First-principles data

## WZ indium monoarsenide
DFT-LDA results
remark: without LO-TO splitting
highest optical phonon frequency at Γ: 220 1/cm
measured: InAs (P63mc): highest zone-centre phonon 217.2 cm⁻¹ (nanostructure, 78 K, Raman scattering)

## rhombohedral In2Al2AsSb3 [R3m, rhombohedral]
DFT (PBE) results
remark: without LO-TO splitting
highest optical phonon frequency at Γ: 333 1/cm

## CaCH2S3Cl [C2/m]
SevenNet-0 (machine-learned potential) results
remark: doubtful: it relaxed to a cell whose proportions differ from the given one's by over 8%; without LO-TO splitting
highest optical phonon frequency at Γ: 2550 1/cm

## CdZnTe2 [P3m1]
PBEsol+D3 results
remark: without LO-TO splitting
highest optical phonon frequency at Γ: 182 1/cm

## cubic Bi2RuAlO6 [Fm-3m, cubic]
PET-OMat-S (machine-learned potential) results
remark: without LO-TO splitting
highest optical phonon frequency at Γ: 745 1/cm

## hexagonal BAl2N3 [P63mc, hexagonal]
DFT (r2SCAN) results
remark: without LO-TO splitting
highest optical phonon frequency at Γ: 1186 1/cm

## SnSe2 (stannic selenide), 2D sheet, both in-plane lattice constants changed by +2.4%
DFT (PBE) results
remark: without LO-TO splitting
highest optical phonon frequency at Γ: 238 1/cm

## Al4SbPAs2 [Pm], +1.5% uniaxial strain along [001]
DFT (PBEsol) results
remark: without LO-TO splitting
highest optical phonon frequency at Γ: 396 1/cm

## hexagonal Ru3Rh [P-6m2, hexagonal], -1.5% isotropic strain within the (0001) plane
DFT (r2SCAN) results
remark: without LO-TO splitting
highest optical phonon frequency at Γ: 262 1/cm

## Mg2AsBr [R3m]
DFT-LDA results
remark: doubtful; without LO-TO splitting
highest optical phonon frequency at Γ: 355 1/cm

## zinc-blende CdSe [F-43m], at 6 GPa
PBEsol+D3(BJ) results
remark: without LO-TO splitting
highest optical phonon frequency at Γ: 215 1/cm
measured: CdSe (zincblende, F-43m) at ambient pressure: zone-centre TO phonon 169 cm⁻¹ (300 K)

## In2PAs [P-4m2], -2% uniaxial strain along [001]
SevenNet-l3i5+D3(BJ) (machine-learned potential) results
remark: without LO-TO splitting
highest optical phonon frequency at Γ: 323 1/cm

## InB5Al2N8 [I-4m2]
PET-OMat-S (machine-learned potential) results
remark: without LO-TO splitting
highest optical phonon frequency at Γ: 1011 1/cm

## rhombohedral LiBiO3 (lithium bismuthate) [R3c, rhombohedral]
MACE-MPA-0 (machine-learned potential) results
remark: without LO-TO splitting
highest optical phonon frequency at Γ: 617 1/cm

## trigonal Cd5ZnS6 [P3m1, trigonal], +0.5% isotropic strain within the (0001) plane
DFT (PBEsol) results
remark: without LO-TO splitting
highest optical phonon frequency at Γ: 319 1/cm

## hexagonal NbP (niobium monophosphide) [P-6m2, hexagonal]
SevenNet-0 (machine-learned potential) results
remark: without LO-TO splitting
highest optical phonon frequency at Γ: 262 1/cm
measured: NbP (non-centrosymmetric body-centred tetragonal (NbAs type), I41md): highest zone-centre phonon 389.2 cm⁻¹ (single crystal, 300 K, polarized micro-Raman)

## Sb2SeTe2, 2D sheet, both in-plane lattice constants changed by +2.4%
DFT (r2SCAN) results
remark: without LO-TO splitting
highest optical phonon frequency at Γ: 176 1/cm

## cubic OsGe [P213, cubic], -0.8% isotropic strain within the (111) plane
DFT (PBEsol) results
remark: without LO-TO splitting
highest optical phonon frequency at Γ: 315 1/cm

## ZnI2 (zinc(II) iodide), 2D sheet
vdW-DF-C09 results
remark: without LO-TO splitting
highest optical phonon frequency at Γ: 238 1/cm

## rhombohedral CdPbS2 [R3m, rhombohedral]
PET-OMAD-S (machine-learned potential) results
remark: without LO-TO splitting
highest optical phonon frequency at Γ: 280 1/cm

## tetragonal SrAl4 [I4/mmm, tetragonal], +1.6% (100) biaxial strain, out-of-plane dimension fixed
DFT (PBEsol) results
remark: without LO-TO splitting
highest optical phonon frequency at Γ: 348 1/cm

## cubic SnHfO3
PBE+U results
remark: without LO-TO splitting
highest optical phonon frequency at Γ: 562 1/cm

## trigonal SnGeSi2O8 [P3m1, trigonal]
rigid-ion Morse (force field) results
remark: without LO-TO splitting
highest optical phonon frequency at Γ: 1146 1/cm

## monoclinic ScCu2InO4 [C2/m, monoclinic]
DFT (PBEsol) results
remark: without LO-TO splitting
highest optical phonon frequency at Γ: 676 1/cm

## tetragonal YRu2Si2 [I4/mmm, tetragonal], 4 GPa
DFT (PBEsol) results
remark: without LO-TO splitting
highest optical phonon frequency at Γ: 420 1/cm

## cubic CsAu (caesium auride) [Pm-3m, cubic], with the lattice vectors of RbAu
DFT (PBE) results
remark: without LO-TO splitting
highest optical phonon frequency at Γ: 63 1/cm

## rhombohedral Al8P7Sb [R3m, rhombohedral]
MACE-MPA-0 (machine-learned potential) results
remark: without LO-TO splitting
highest optical phonon frequency at Γ: 453 1/cm

## monoclinic MgSnGe2N4 [Cm, monoclinic]
SevenNet-0 (machine-learned potential) results
remark: without LO-TO splitting
highest optical phonon frequency at Γ: 682 1/cm

## D022 TaAl3 [I4/mmm], +2% uniaxial strain along [110]
DFT (PBEsol) results
remark: without LO-TO splitting
highest optical phonon frequency at Γ: 365 1/cm

## Ga3AlP2As2 [Cm], -0.75% uniaxial strain along [001]
DFT (PBE) results
remark: without LO-TO splitting
highest optical phonon frequency at Γ: 415 1/cm

## trigonal Ru4Pd [P-3m1, trigonal]
PET-OMat-S (machine-learned potential) results
remark: without LO-TO splitting
highest optical phonon frequency at Γ: 260 1/cm

## alpha-scandium
DFT (r2SCAN) results
remark: without LO-TO splitting
highest optical phonon frequency at Γ: 236 1/cm
measured: highest zone-centre phonon 230.5 cm⁻¹ (inelastic neutron scattering)